Simulation summary

Compound; Space group; System; Theory; Result; measured
Co₂Sn₂Tb; P4/nmm; -; DFT-PBE; "a-axis length 4.332 Å; unit-cell parameter c 10.28 Å"; -
W3MoS8; P-6m2; +1.5% biaxial strain in the (0001) plane; PBE+D3(BJ); "a-axis length 3.200 Å; unit-cell parameter c 24.11 Å; crystallographic density Dx 7.022 g/cm³; mean nearest-neighbour distance 2.415 Å; shortest Mo nearest-neighbour distance 2.410 Å; longest Mo–X distance (X = first-shell neighbor) 2.410 Å"; -
ordered Si₁.₅Ge₀.₅C; I-4m2; +0.8% axial strain in the [110] direction; DFT-PBEsol; "a-axis length 3.270 Å; unit-cell parameter c 14.78 Å; crystallographic density Dx 3.803 g/cm³; mean nearest-neighbour distance 1.992 Å; shortest Ge nearest-neighbour distance 2.318 Å; longest Ge–X distance (X = first-shell neighbor) 2.318 Å"; -
Gd2Zn6Ge3; P-62m; -; PBE+U; "a-axis length 7.624 Å; unit-cell parameter c 4.059 Å"; a = 7.594, c = 4.029 Å (X-ray powder diffraction)
AlB₃P₄; P-43m; -; DFT-r2SCAN; "a-axis length 4.805 Å; crystallographic density Dx 2.743 g/cm³; mean nearest-neighbour distance 2.060 Å"; -
MoN₂Nb; P3m1; -; DFT-PBE; "a-axis length 2.901 Å; unit-cell parameter c 11.52 Å; crystallographic density Dx 8.576 g/cm³; mean nearest-neighbour distance 2.187 Å"; -
In4BP5; Cm; +1% biaxial strain in the (001) plane; DFT-r2SCAN; "a-axis length 13.25 Å; b-axis length 3.999 Å; unit-cell parameter c 9.768 Å; crystallographic density Dx 4.581 g/cm³; mean nearest-neighbour distance 2.337 Å; shortest In nearest-neighbour distance 2.521 Å"; -
ZrNb4VN6; P3m1; at 4 GPa; DFT-PBEsol; "a-axis length 3.075 Å; unit-cell parameter c 14.98 Å; crystallographic density Dx 8.088 g/cm³; mean nearest-neighbour distance 2.155 Å; shortest Nb nearest-neighbour distance 2.172 Å; longest Nb–X distance (X = first-shell neighbor) 2.191 Å"; -
ordered Hf₀.₂₅Ti₀.₇₅Si₂; Amm2; -1% equibiaxial strain in (100); DFT-PBEsol; "a-axis length 7.201 Å; b-axis length 3.527 Å; unit-cell parameter c 13.51 Å; crystallographic density Dx 5.292 g/cm³; mean nearest-neighbour distance 2.496 Å; shortest Si nearest-neighbour distance 2.376 Å"; -
ordered InAs₀.₅Sb₀.₅; Cm; -; DFT-PBE; "a-axis length 7.842 Å; b-axis length 4.525 Å; unit-cell parameter c 7.451 Å; crystallographic density Dx 5.355 g/cm³; mean nearest-neighbour distance 2.734 Å"; -
BaCuF₄; Cmc2₁; +1.5% equibiaxial strain in (001); DFT-PBE; "a-axis length 4.363 Å; b-axis length 14.86 Å; unit-cell parameter c 5.703 Å; crystallographic density Dx 4.973 g/cm³; mean nearest-neighbour distance 2.127 Å; shortest Cu nearest-neighbour distance 1.978 Å"; BaCuF4 (Cmc21): a = 4.476, b = 13.972, c = 5.551 Å (diffraction, on the paper's own axes)
ordered Ge₀.₅Si₀.₅S₂; I-4; -; DFT-PBE; "a-axis length 5.733 Å; unit-cell parameter c 8.892 Å; crystallographic density Dx 2.602 g/cm³; mean nearest-neighbour distance 2.167 Å; shortest S nearest-neighbour distance 2.148 Å; longest S–X distance (X = first-shell neighbor) 2.260 Å"; -
PtPdSn8; C222; -; DFT-PBEsol; "a-axis length 6.419 Å; b-axis length 11.39 Å; unit-cell parameter c 6.396 Å; crystallographic density Dx 8.882 g/cm³; mean nearest-neighbour distance 2.780 Å; shortest Sn nearest-neighbour distance 2.778 Å"; -
HfO₆PbSr₂; P4/m; -; DFT-PBE; "a-axis length 5.851 Å; unit-cell parameter c 4.260 Å; crystallographic density Dx 7.479 g/cm³; mean nearest-neighbour distance 2.204 Å"; -
AlB3N3P; Imm2; -; rev-vdW-DF2; "a-axis length 5.702 Å; b-axis length 6.425 Å; unit-cell parameter c 4.967 Å; crystallographic density Dx 2.417 g/cm³; mean nearest-neighbour distance 1.551 Å; shortest N nearest-neighbour distance 1.449 Å"; -
AgTlVO4; Pnma; -; PBE+U; "a-axis length 8.568 Å; b-axis length 7.848 Å; unit-cell parameter c 7.114 Å"; -
GeHf₂Si₄Ti; Pm; -; DFT-PBE; "a-axis length 5.294 Å; b-axis length 3.596 Å; unit-cell parameter c 7.093 Å; crystallographic density Dx 7.253 g/cm³; mean nearest-neighbour distance 2.511 Å; angle between the a and c axes of the conventional cell 90.03 °"; -
W2MoSi6; C2/m; +0.75% biaxial strain in the (001) plane; DFT-PBEsol; "a-axis length 8.518 Å; b-axis length 3.229 Å; unit-cell parameter c 9.587 Å; crystallographic density Dx 8.615 g/cm³; mean nearest-neighbour distance 2.602 Å; shortest Mo nearest-neighbour distance 2.607 Å"; -
MgZnAl4O8; F-43m; -; DFT-PBEsol; "a-axis length 8.121 Å; crystallographic density Dx 4.038 g/cm³; mean nearest-neighbour distance 1.928 Å; shortest Zn nearest-neighbour distance 1.951 Å; longest Zn–X distance (X = first-shell neighbor) 1.951 Å"; -
CrB-type BW; -; under 5 GPa pressure; DFT-r2SCAN; "a-axis length 3.151 Å; b-axis length 8.430 Å; unit-cell parameter c 3.083 Å; crystallographic density Dx 15.79 g/cm³; mean nearest-neighbour distance 2.084 Å; shortest B nearest-neighbour distance 1.855 Å"; "BW (Cmcm): a = 3.135, b = 8.454, c = 3.066 Å (on the paper's own axes); BW (β, Cmcm) at ambient pressure: density 16 g/cm³"
HfPtTe₆V; P3m1; -0.75% equibiaxial strain in (0001); PBE+D3(BJ); "a-axis length 3.873 Å; unit-cell parameter c 17.86 Å; crystallographic density Dx 8.516 g/cm³; mean nearest-neighbour distance 2.751 Å; shortest Pt nearest-neighbour distance 2.662 Å; longest Pt–X distance (X = first-shell neighbor) 2.664 Å"; -
GeNi₃PdSi₃; Pm; under 4 GPa pressure; DFT-PBE; "a-axis length 5.335 Å; b-axis length 3.362 Å; unit-cell parameter c 5.806 Å; crystallographic density Dx 7.006 g/cm³; mean nearest-neighbour distance 2.328 Å; shortest Pd nearest-neighbour distance 2.363 Å"; -
Hf₃S₂Se₃Te; P3m1; +1.2% equibiaxial strain in (0001); r2SCAN+D3(BJ); "a-axis length 3.776 Å; unit-cell parameter c 18.52 Å; crystallographic density Dx 7.000 g/cm³; mean nearest-neighbour distance 2.639 Å; shortest S nearest-neighbour distance 2.556 Å; longest S–X distance (X = first-shell neighbor) 2.559 Å"; -
MoNbS₃Se; P3m1; -; PBE+D3(BJ); "a-axis length 3.251 Å; unit-cell parameter c 12.15 Å; crystallographic density Dx 5.438 g/cm³; mean nearest-neighbour distance 2.453 Å"; -
ordered AlP₀.₅As₀.₅; R3m; -1.5% axial strain in the [1-100] direction; DFT-PBEsol; "a-axis length 3.903 Å; unit-cell parameter c 19.37 Å; crystallographic density Dx 3.087 g/cm³; mean nearest-neighbour distance 2.386 Å; shortest P nearest-neighbour distance 2.370 Å; longest P–X distance (X = first-shell neighbor) 2.392 Å"; -
MnS₅Zn₄; P3m1; -; DFT-PBE; "a-axis length 3.870 Å; unit-cell parameter c 31.77 Å; crystallographic density Dx 3.841 g/cm³; mean nearest-neighbour distance 2.367 Å; shortest Mn nearest-neighbour distance 2.407 Å; longest Mn–X distance (X = first-shell neighbor) 2.411 Å"; -
ordered Hf₀.₅Zr₀.₅C; R-3m; -; DFT-PBE; "a-axis length 3.309 Å; unit-cell parameter c 16.21 Å; crystallographic density Dx 9.519 g/cm³; mean nearest-neighbour distance 2.336 Å"; -
Co₂Fe₁₅La₂; R-3m; -; DFT-PBE; "a-axis length 8.564 Å; unit-cell parameter c 12.61 Å"; -
GeMgN₂; P3m1; -; DFT-PBEsol; "a-axis length 3.209 Å; unit-cell parameter c 5.369 Å; crystallographic density Dx 4.333 g/cm³; mean nearest-neighbour distance 1.875 Å; longest N–X distance (X = first-shell neighbor) 2.148 Å"; GeMgN2 (Pna21): density 4.41 g/cm³ (X-ray density, X-ray powder diffraction)
Cr2Rh2O7; Fd-3m; -; PBE+U; a-axis length 9.601 Å; -
orthorhombic HfO₃Pb; Pbam; +1% axial strain in the [010] direction; DFT-PBE; "a-axis length 5.879 Å; b-axis length 11.89 Å; unit-cell parameter c 8.217 Å; crystallographic density Dx 10.03 g/cm³; mean nearest-neighbour distance 2.167 Å; shortest Hf nearest-neighbour distance 2.051 Å"; HfO3Pb (Pbam): a = 5.856, b = 11.729, c = 8.212 Å (100 K, diffraction, on the paper's own axes)
A-type O₃Y₂; -; under 10 GPa pressure; DFT-PBE; "a-axis length 3.618 Å; unit-cell parameter c 5.685 Å; crystallographic density Dx 5.817 g/cm³; mean nearest-neighbour distance 2.242 Å; shortest Y nearest-neighbour distance 2.174 Å; longest Y–X distance (X = first-shell neighbor) 2.515 Å"; O3Y2 (cubic, Ia-3) at ambient pressure: density 5.03 g/cm³ (theoretical density)